{"compound": "Mo3SSe4Te", "space_group": "Cm", "method": "optB86b-vdW", "remark": "doubtful: it includes the strain energy of another functional's geometry", "formation energy from the elements [eV/atom]": -0.66}
{"compound": "C15 NbCr2", "space_group": "Fd-3m", "system": "(001) in-plane biaxial strain of +0.5%", "method": "MACE-MPA-0 (machine-learned potential)", "remark": "without LO-TO splitting", "ω_max(Γ) [cm⁻¹]": 300}
{"compound": "Sr2ThLi2S5", "space_group": "C2/m", "method": "SG4", "remark": "doubtful", "harmonic average of the effective mass of holes over crystal directions [m₀]": 0.665}
{"compound": "Zr3TiS8", "space_group": "R-3m", "system": "at 8 GPa", "method": "PET-OMAD-S+D3(BJ) (machine-learned potential)", "lowest zone-centre optic mode frequency (negative when imaginary) [cm⁻¹]": 51.49}
{"compound": "IrBiTe", "space_group": "Pca21", "method": "GGA-PBEsol", "formation energy from the elements [eV/atom]": -0.23}
{"compound": "CdHg2Te3", "space_group": "I-4m2", "method": "r2SCAN meta-GGA", "remark": "doubtful: two programs disagree under PBEsol", "mean κ_lat (T = 300 K) [W/(m·K)]": 0.959, "κph(300 K) perpendicular to the c axis [W/(m·K)]": 1.036, "lattice contribution to the c-axis thermal conductivity at room temperature [W/(m·K)]": 0.806, "directionally averaged lattice thermal conductivity at room temperature without isotope scattering [W/(m·K)]": 0.961}
{"compound": "GeSi5", "space_group": "P3m1", "method": "revTPSS", "formation energy from the elements [eV/atom]": 0.01}
{"compound": "Al3BSbAs3", "space_group": "Amm2", "method": "GGA-PBEsol", "empirically predicted hardness HV [GPa]": 6.784, "polycrystalline longitudinal elastic wave velocity vl [km/s]": 5.693, "speed of sound (shear waves, polycrystal) [km/s]": 3.274, "ΘD (elastic) [K]": 388.1}
{"compound": "L12 FePd3", "space_group": "Pm-3m", "system": "(110) in-plane biaxial strain of +1.5%", "method": "HSE06 hybrid DFT", "volume [Å^3/atom]": 14.7}
{"compound": "Si3C2", "space_group": "Cm", "system": "(001) in-plane biaxial strain of -0.8%", "method": "r2SCAN meta-GGA", "calculated bandgap [eV]": 0.00}
{"compound": "FeVF6", "space_group": "Fm-3m", "method": "r2SCAN meta-GGA", "remark": "not the ground state", "volume [Å^3/atom]": 14.3}
{"compound": "In3BP4", "space_group": "Amm2", "method": "HSE06 hybrid DFT", "density [g/cm3]": 4.566, "average nearest-neighbor distance [Å]": 2.270, "unit-cell parameter a [Å]": 3.928, "cell parameter along the b axis [Å]": 7.871, "c-axis length [Å]": 11.27, "average nearest-neighbor distance at the 4-coordinate In site [Å]": 2.519}
{"compound": "Co3PtSi8", "space_group": "Pm-3m", "method": "GGA-PBEsol", "formation energy from the elements [eV/atom]": -0.56}
{"compound": "MgRuSi2O6", "space_group": "C2/m", "method": "GGA-PBEsol", "speed of sound (shear waves, polycrystal) [km/s]": 3.524, "ΘD (elastic) [K]": 536.1}
{"compound": "CsCaAs", "space_group": "P4/nmm", "method": "BEEF-vdW", "formation energy from the elements [eV/atom]": -0.88}
{"compound": "SiTe2", "space_group": "Ibam", "method": "r2SCAN+D3(BJ)", "volume [Å^3/atom]": 34.7}
{"compound": "NaC2O2", "space_group": "C2/m", "method": "r2SCAN meta-GGA", "bulk modulus [GPa]": 34}
{"compound": "CuCl3", "space_group": "C2/m", "system": "-1.2% uniaxial deformation along [001]", "method": "MACE-MPA-0+D3(BJ) (machine-learned potential)", "volume [Å^3/atom]": 21.9}
{"compound": "AcBr2I", "space_group": "Cmcm", "system": "+1% uniaxial deformation along [010]", "method": "r2SCAN meta-GGA", "maximum first-shell Br–neighbour separation r_max [Å]": 4.019, "mean transverse strain ε_trans [%]": -0.230}
{"compound": "CsRb2Ir3S6", "space_group": "Cm", "system": "+1% biaxial strain in the (001) plane", "method": "HSE06 hybrid DFT", "lowest zone-centre optic mode frequency (negative when imaginary) [cm⁻¹]": 69.83}
{"compound": "Sc2AuAl", "space_group": "P4/mmm", "method": "HSE06 hybrid DFT", "volume [Å^3/atom]": 19.7}
{"compound": "SrMgS2O8", "space_group": "P-3m1", "method": "RS-DDH", "calculated direct gap Eg,dir [eV]": 9.954}
{"compound": "hcp Ag", "space_group": "P63/mmc", "system": "+2% equibiaxial strain in (11-20), other strain components zero", "method": "r2SCAN meta-GGA", "density of states N(E) averaged over approximately EF ± 0.2 eV [states/eV per atom]": 0.269, "mean Fermi speed [10⁵ m/s]": 14.39, "E_strained − E_unstrained [meV/atom]": 8.889, "average in-plane stress (tensile positive) [GPa]": 4.008}
{"compound": "Ni2B", "space_group": "I4/mcm", "method": "HSE06 hybrid DFT", "volume [Å^3/atom]": 8.5, "measured": "volume 8.82 Å³/atom (diffraction)"}
{"compound": "Zr8AgAuIn2", "space_group": "C2/m", "method": "MACE-MPA-0 (machine-learned potential)", "speed of sound (shear waves, polycrystal) [km/s]": 2.027, "ΘD (elastic) [K]": 242.3}
{"compound": "CdGa4P4Se", "space_group": "R3m", "system": "-0.5% uniaxial deformation along [0001]", "method": "r2SCAN meta-GGA", "E_strained − E_unstrained [meV/atom]": 0.262, "σ (uniaxial, tension positive) [GPa]": -0.775}
{"compound": "TaIr2Cu", "space_group": "I4/mmm", "system": "(001) in-plane biaxial strain of -0.8%", "method": "r2SCAN meta-GGA", "unit-cell parameter a [Å]": 3.980, "c-axis length [Å]": 7.262, "density [g/cm3]": 18.16, "average nearest-neighbor distance [Å]": 2.694, "shortest Ir–neighbor distance in the first coordination shell [Å]": 2.694, "maximum first-shell Ir–neighbour separation r_max [Å]": 2.814}
{"compound": "ZnO2", "space_group": "Pa-3", "system": "+2% biaxial strain in the (001) plane", "method": "HSE06 hybrid DFT", "lowest zone-centre optic mode frequency (negative when imaginary) [cm⁻¹]": 126.9}
{"compound": "ordered In0.5Ga2.5BAs4", "space_group": "R3m", "method": "r2SCAN meta-GGA", "calculated bandgap [eV]": 0.00}
{"compound": "ilmenite NaNbO3", "method": "GGA-PBEsol", "remark": "without LO-TO splitting", "ω_max(Γ) [cm⁻¹]": 778}
{"compound": "LaS2", "space_group": "C2/m", "method": "GGA-PBEsol", "lowest zone-centre optic mode frequency (negative when imaginary) [cm⁻¹]": 70.52, "average ε∞": 7.610, "long-wavelength index of refraction (isotropic average)": 2.759}
{"compound": "NbIr5Al4", "space_group": "P4/mmm", "method": "GGA-PBEsol", "bulk modulus [GPa]": 256}